We ran MACE-MPA-0 (machine-learned potential) on Hf2ZrTiO8 (Pmm2) and found that its V/N is 11 A^3/atom.
We ran PBE+D3(BJ) on HfSSe (C2/m) (at 1.5 GPa) and found that its V/N is 22 A^3/atom.
We ran PBE on ZrTi5N6 (C2/m) and found that its V/N is 10 A^3/atom.
We ran rev-vdW-DF2 on AlB4N3Sb2 (Cm) and found that its V/N is 15 A^3/atom.
We ran PET-OMAD-S (machine-learned potential) on In3P2As (P3m1) and found that its V/N is 26 A^3/atom.
We ran PBE on NaLaZr2O6 (I-42m) and found that its V/N is 14 A^3/atom.
We ran PET-OMat-S (machine-learned potential) on GeSi2N4 (R3m) (-3% uniaxial strain along [0001]) and found that its V/N is 9 A^3/atom.
We ran PBE on Pb2In (I4/mmm) and found that its V/N is 31 A^3/atom.
We ran PET-OMat-S (machine-learned potential) on Ce3ZrO8 (C2/c) and found that its V/N is 13 A^3/atom.
When Y2Re4SiGeC2 (Amm2) (-2.4% biaxial strain in the (001) plane) is calculated with MACE-MPA-0 (machine-learned potential), the V/N is 16 A^3/atom.
Measurements on GeS (Pnma) find a volume of 20.48 Å³/atom (diffraction). We ran AM05 on germanium monosulfide (R3m) and found that its V/N is 20 A^3/atom.
When Y2Sc2Al3N7 (R-3m) is calculated with PBE, the V/N is 11 A^3/atom.